DFT results

Crystal; Symmetry; Functional; Longitudinal speed of sound [km/s]; Transverse speed of sound [km/s]; Debye temperature [K]; experiment
alpha-CsCl; -; BEEF-vdW; 2.46; 1.37; 128; longitudinal speed of sound 2.839 km/s (CsCl structure, polycrystal, derived from elastic constants and density, VRH average), transverse speed of sound 1.586 km/s (CsCl type, 298 K, Hill average from single-crystal constants, ultrasonic pulse), Debye temperature 166 K
K4Si23; Pm-3n; r²SCAN; 8.06; 4.89; 591; Debye temperature 577 K (type-I clathrate)
fluorite-type LuH2; Fm-3m; AM05; 4.29; 2.51; 378; Debye temperature 361 K
1T-NiTe2; P-3m1; optB86b-vdW; 3.57; 1.94; 222; -
Ni3TeO6; R3; vdW-DF-cx; 6.62; 3.39; 519; -
L12 ZrRh3; -; revPBE; 5.72; 3.20; 421; Debye temperature 436 K (calorimetric)
chalcopyrite ZnGeAs2; I-42d; vdW-DF3-opt2; 4.66; 2.70; 311; transverse speed of sound 2.73 km/s, Debye temperature 263 K (from elastic constants)
MgAl2O4 spinel; Fd-3m; vdW-DF2; 9.53; 5.44; 823; longitudinal speed of sound 9700 m/s (spinel, average value), transverse speed of sound 5.62 km/s (Voigt-Reuss-Hill average of measured elastic constants), Debye temperature 850 K (spinel, single crystal)
Ir3Ge7-type Mo3Sb7; -; PBE+D3; 4.77; 2.58; 306; Debye temperature 283 K (polycrystal, calorimetric, relaxation calorimetry)
zinc-blende InP; F-43m; vdW-DF2; 4.43; 2.53; 272; longitudinal speed of sound 5.13 km/s (zincblende, 300 K), transverse speed of sound 3.08 km/s, Debye temperature 420 K (cubic, 300 K)
Ti3SiC2 MAX phase; -; vdW-DF-cx; 9.24; 5.67; 817; longitudinal speed of sound 9100 m/s, or 9.1 km/s (312 MAX phase), transverse speed of sound 5.613 km/s (polycrystal, ultrasonic pulse-echo), Debye temperature 813 K (312 MAX phase, from elastic constants)
KAl3(SO4)2(OH)6; R-3m; RPBE; 5.57; 3.54; 495; -